Calculated properties

tetragonal SrC2 (I4/mmm) | PBE | computed band gap: 1.69 eV
AlSb (F-43m), -3% uniaxial strain along [110] | HSEsol | computed band gap: 1.49 eV; vs measured: unstrained AlSb (sphalerite, F-43m): band gap = 1.58 eV (300 K, indirect)
rocksalt potassium bromide, pressure: 3 GPa | GW (G0W0@LDA) | computed band gap: 7.33 eV; vs measured: KBr (Fm-3m) at ambient pressure: band gap = 7.3 eV (300 K)
GeCoSi (F-43m) | PBEsol | computed band gap: 0.00 eV
Zn2STe (P-4m2), +3.6% biaxial strain in the (001) plane, other dimensions held | HSE06@PBE | computed band gap: 1.73 eV; vs measured: unstrained ZnS0.5Te0.5 (alloy): band gap = 2.36 eV
fluorite-type barium fluoride, pressure: 5 GPa | HSE06 | computed band gap: 9.14 eV; vs measured: BaF2 (Fm-3m) at ambient pressure: band gap = 10.6 eV (probably a direct gap, at 298 K, by two-photon absorption)
LiZnP (F-43m), at 3 GPa | r2SCAN | computed band gap: 1.48 eV; vs measured: LiZnP (F-43m) at ambient pressure: band gap = 2.04 eV (direct)
cesium auride (Pm-3m) | RPBE+D3 | computed band gap: 1.35 eV; vs measured: optical gap = 2.6 eV (CsCl type, 298 K)
HfTaCu2 (P-6m2), on the lattice of TiTaCu2 | PBEsol | computed band gap: 0.00 eV
antifluorite potassium sulfide, pressure: 6 GPa | HSE06@PBE | computed band gap: 3.93 eV
lanthanum aluminum germanide (LaAl2Ge2) (P-3m1) | RPBE | computed band gap: 0.00 eV; vs measured: band gap = 0 eV (a metal, no gap)
Ca2AsCl (R-3m) | LDA | computed band gap: 0.99 eV